Simulation summary

crystal, symmetry, measured, method, volume [Å3/atom]
CdO (cadmium oxide), Pm-3n, CdO (Fm-3m): volume = 12.95 Å³/atom (diffraction), r²SCAN, 20.0